DFT results

According to HSE06 hybrid DFT, the Al₈CoCu₂ (001) surface (space group No. 12) (5.0 Å thick) (remark: doubtful: it includes the strain energy of another functional's geometry) has a surface energy of 1.07 J m⁻².
At the AM05 level, neutral lanthanum on the rubidium site (La_Rb) (site 2 of 2) in Cl₆LaRb₃ (space group No. 148) (supercell size: 30 atoms, reference: pure elements) (remark: doubtful: it includes the strain energy of another functional's geometry) shows a formation energy of 1.77 eV.
At the HSE06 hybrid DFT level, NaLiReI6 (space group P312) (remark: not the ground state; doubtful: it includes the strain energy of another functional's geometry) shows a Li₂ReI₆–Na₂ReI₆ mixing energy (P3̄1m endmembers as reference) of 5.232 meV per atom.
At the r2SCAN+rVV10 level, nickel on the rhodium site (Ni_Rh) in a sheet of AlCl₆Rh (site fraction 1/4) (remark: doubtful: it includes the strain energy of another functional's geometry) shows a substitutional energy of 0.52 eV.
According to r2SCAN meta-GGA, the FeSc₄Te (001) surface (space group No. 15) (10.1 Å thick) has a DOS within ~0.2 eV of E_F of 0.929 states/eV per atom.
According to DFT-LDA, Al₈Co₃Pt₂Rh (space group No. 8) (remark: doubtful: it includes the strain energy of another functional's geometry) has a ΔE_f of -0.75 eV/atom.
According to r2SCAN+rVV10, Hf₂PtSe₁₀Sn₂ (space group No. 8) has an electron band mass of 0.94 m0.
According to r2SCAN meta-GGA, the As₂Ba₂Mg (100) surface (space group No. 36) (6.8 Å thick) has an EA of 2.91 eV.
According to DFT-LDA, SrHfO₃ (strontium hafnate) (space group No. 63) has an atomic volume of 19.9 Å³ per atom.
According to N12, the Al₂Ga₅Zn₄ (100) surface (space group No. 12) (10.4 Å thick) has a DOS within ~0.2 eV of E_F of 0.336 states/eV per atom.
According to sX-LDA, the F₆FeFr₃ (110) surface (space group No. 225) (6.8 Å thick) has a total magnetic moment per atom of 0.50 Bohr magnetons per atom.
According to rVV10, ordered GaTe₀.₂₅S₀.₇₅ (space group No. 8) has an atomic volume of 25.0 Å³ per atom.
According to RS-DDH, β-cristobalite-type germania (space group No. 122) has a calculated bandgap of 7.72 eV. Measurements on GeO2 (rutile, P42/mnm) find a band gap of 4.68 eV.
According to HSE06 hybrid DFT, Th3N4 (space group R-3m) has a calculated widest DOS gap near the Fermi level E_F of 2.394 eV and a calculated highest occupied to lowest unoccupied eigenvalue gap of 2.394 eV. As measured, Th3N4 (R-3m) has a band gap of 1.7 eV.
At the GGA-PBEsol level, Al₅Ir₄Pt (space group No. 123) shows a minimum optical phonon frequency ω_min at the Γ point (imaginary modes negative) of 46.79 1/cm.
At the GGA-PBEsol level, aluminum on the platinum site (Al_Pt) (site 2 of 3) in Ga₃NiPt₄Y₂ (space group No. 21) (site fraction 1/12) shows a DOS within ~0.4 eV of E_F of 0.578 states/eV per atom.
At the r2SCAN meta-GGA level, niobium on the nickel site (Nb_Ni) in wolframite-type nickel molybdate (site fraction 1/4) (remark: not the ground state; doubtful) shows an a-axis lattice constant of 4.633 Å, a b-axis lattice constant of 5.659 Å, a lattice parameter c of 4.935 Å, an average bond length at the dopant site (6 nearest neighbors) of 1.998 Å and an atomic volume change ΔΩ/Ω_0 of 2.821 %.
At the HISS level, the B11 AgTi (101) surface (10.8 Å thick) shows a calculated bandgap of 0.00 eV.
According to GGA-PBEsol, the Ga₄Mg₂Y (001) surface (space group No. 15) (8.7 Å thick) has a calculated bandgap of 0.00 eV.
At the r2SCAN meta-GGA level, Mn substituting for Cr (next to 3 Al and 9 Cr) in Cr5Al8 (space group R3m) (1 in 10) (remark: doubtful) shows a DOS within ~0.4 eV of E_F of 0.506 states/eV per atom, a spin polarization near E_F of -26.77 %, a net spin magnetisation per cell of 6.724 μB and a highest spin moment of any atom of 2.420 μB.
At the GGA-PBEsol level, Be₆Hg₂Mg₃Te₁₂Zn (space group No. 8) shows a ΔE_f of -0.35 eV/atom.
According to r2SCAN meta-GGA, neutral interstitial oxygen (Oᵢ) in Ag₃Al₂Au₃ (space group No. 189) (supercell size: 24 atoms, reference: pure elements) has a formation energy of -1.83 eV.
At the DFT-LDA level, phosphorus on the germanium site (P_Ge) (site 9 of 12) in ordered Sn₀.₀₆₂₅Ge₀.₇₅Si₀.₁₈₇₅ (space group No. 6) (site fraction 1/24) shows a calculated highest occupied to lowest unoccupied eigenvalue gap of 0.000 eV.
According to MACE-MPA-0 (machine-learned potential), the Au₄MgTi (010) surface (space group No. 65) (4.3 Å thick) has a surface energy of 1.04 J m⁻².
According to r2SCAN meta-GGA, the (10-10) surface of ScAgGa (space group P-62m) (6.4 Å film) has a DOS within ~0.2 eV of E_F of 0.866 states/eV per atom.
At the r2SCAN meta-GGA level, the (110) surface of SnTe2 (space group Pa-3) (7.9 Å film) (remark: doubtful: the cells may differ in a second way, such as a distortion that only some of them made, so their differences needn't come from the stated change) shows an EA of 4.40 eV.
According to HSE06 hybrid DFT, a neutral Si vacancy (next to 4 Si) in GeSi2 (space group P63/mmc) (36-atom cell) (remark: doubtful: the moment doesn't fit the electron count, so bands are partly filled on this k-mesh) has a net spin magnetisation per cell of 1 μB and a highest spin moment of any atom of 0.114 μB.
At the SCAN+rVV10 level, the CoMoNbTi (010) surface (space group No. 44) (8.5 Å thick) shows a work function of 4.32 eV.
According to r2SCAN+D3(BJ), the (10-10) surface of Y4Zn3Al (space group R-3m) (7.2 Å film) has a surface energy of 1.50 J m⁻².
At the GGA-PBEsol level, the (100) surface of Sc4CS3 (space group I4/mmm) (5.0 Å film) shows a work function of 3.16 eV.
According to r2SCAN+rVV10, the CuGe₂La₂Ni (112̄0) surface (space group No. 187) (4.2 Å thick) has a surface energy of 1.45 J m⁻².
At the PET-MAD-S 1.6 (machine-learned potential) level, a neutral tellurium self-interstitial (Teᵢ) in BeTe₂Zn (space group No. 156) (supercell size: 36 atoms, reference: pure elements) (remark: doubtful) shows a formation energy of 2.59 eV.